Simulation summary

## rhombohedral AgCuAl<sub>2</sub> [R3m, #160], biaxial ε<sub>∥</sub> = -2%, (11-20) plane
PBE results
density of electronic states g(E) within roughly 0.2 eV on either side of the Fermi level: 0.305 states/eV per atom
ΔE vs. the undeformed cell: 6.460 meV per atom
half-trace of the in-plane stress tensor (compression negative): -2.869 GPa

## tetragonal Pb<sub>2</sub>CeWS<sub>6</sub> [P4/mmm, #123]
r2SCAN results
remark: doubtful
density of electronic states g(E) within roughly 0.2 eV on either side of the Fermi level: 0.643 states/eV per atom
highest spin moment of any atom: 0.187 μB

## HfPt2SSe5, sheet
PW91 results
remark: doubtful
ionization potential (IP): 5.54 eV

## tetragonal ScTaO<sub>4</sub> [I-4m2, #119], +3% [100] uniaxial strain
PBEsol results
computed direct gap E<sub>g</sub>,dir: 2.884 eV

## rhombohedral GaAlPAs [R3m, #160]
LDA results
computed direct gap E<sub>g</sub>,dir: 1.183 eV

## trigonal CdGe<sub>2</sub>I<sub>6</sub> [P-3m1, #164]
LDA results
average volume per atom: 33.3 A^3/atom

## orthorhombic CoNiGe<sub>2</sub> [Pmn2<sub>1</sub>, #31], (001) biaxial strain, ε<sub>∥</sub> = +2%, ε<sub>⊥</sub> = 0
PBE results
density of electronic states g(E) within roughly 0.2 eV on either side of the Fermi level: 0.443 states/eV per atom
ΔE vs. the undeformed cell: 10.88 meV per atom
half-trace of the in-plane stress tensor (compression negative): 6.289 GPa

## triclinic Sn<sub>2</sub>Si<sub>7</sub>C [P1, #1]
PBEsol results
remark: doubtful: it relaxed to a cell whose proportions differ from the given one's by over 8%
ΔH<sub>f</sub>: 0.23 eV/atom

## monoclinic W<sub>2</sub>MoSi<sub>6</sub> [C2/m, #12], biaxial ε<sub>∥</sub> = -0.5%, (001) plane
PBEsol results
computed bandgap: 0.00 eV

## monoclinic Pb<sub>2</sub>Sn<sub>4</sub>SSe<sub>5</sub> [Cm, #8]
GLLB-SC results
m<sub>h</sub>* (harmonic average over directions): 0.143 m_e

## SrPbTi2O6 [Pmm2], +2.4% uniaxial strain along [010]
PBE results
remark: doubtful
m<sub>h</sub>* (harmonic average over directions): 1.465 m_e

## tetragonal RbCs<sub>3</sub>BrICl<sub>2</sub> [P4/mmm, #123]
PBE results
electron effective mass: 0.41 m_e

## rhombohedral Hf<sub>2</sub>RuNiSi<sub>2</sub> [R-3m, #166]
PBEsol results
average volume per atom: 17.0 A^3/atom

## rutile VO<sub>2</sub>
CHGNet 0.3.0 (machine-learned potential) results
remark: doubtful: it relaxed to a cell whose proportions differ from the given one's by over 8%
average volume per atom: 10.3 A^3/atom
experiment: volume = 9.77 Å³/atom (diffraction)

## monoclinic Y<sub>2</sub>ScInN<sub>4</sub> [P2/m, #10]
PBEsol results
ΔH<sub>f</sub>: -1.39 eV/atom

## tetragonal TiNbN<sub>2</sub> [P4/mmm, #123]
r2SCAN results
remark: doubtful
average Fermi velocity: 7.667 10⁵ m/s